compound; symmetry; case; functional; result
BaPd5As3; Cmcm, #63; -; DFT (r2SCAN); "elastic shear modulus 37 GPa; Young modulus 100 GPa"
Mg7Tl5 (312); Cmmm, #65; -; r²SCAN+rVV10; surface formation energy 0.57 J/m2
Sr2PdCu; P63/mmc, #194; -; r²SCAN+rVV10; bulk elastic modulus 28 GPa
Zn3BeTe4; P-43m; -; DFT (r2SCAN); "mass density 5.49 g/cm³; energy relative to competing phases 12 meV/atom; cohesion energy 2.69 eV/atom"
YZrBi (001); I4/mmm, #139; -; r²SCAN+rVV10; surface formation energy 0.96 J/m2
Cs2Ga2As2O; C2/m; -; hybrid DFT (HSE06); calculated E_g 1.70 eV
Mo3Si4 (001); I4/mmm, #139; sites: 1; RPA, on RPBE's structures; E_ads(S) from the RPA -1.57 eV
BaSiF6; R-3m, #166; -; an estimate of Ce³⁺'s light (PBEsol ΔSCF and a learned potential's force constants); "predicted Stokes shift ΔS of the Ce³⁺ activator 0.33 eV; estimated bandwidth of each component of the Ce³⁺ emission doublet at 300 K 226 meV"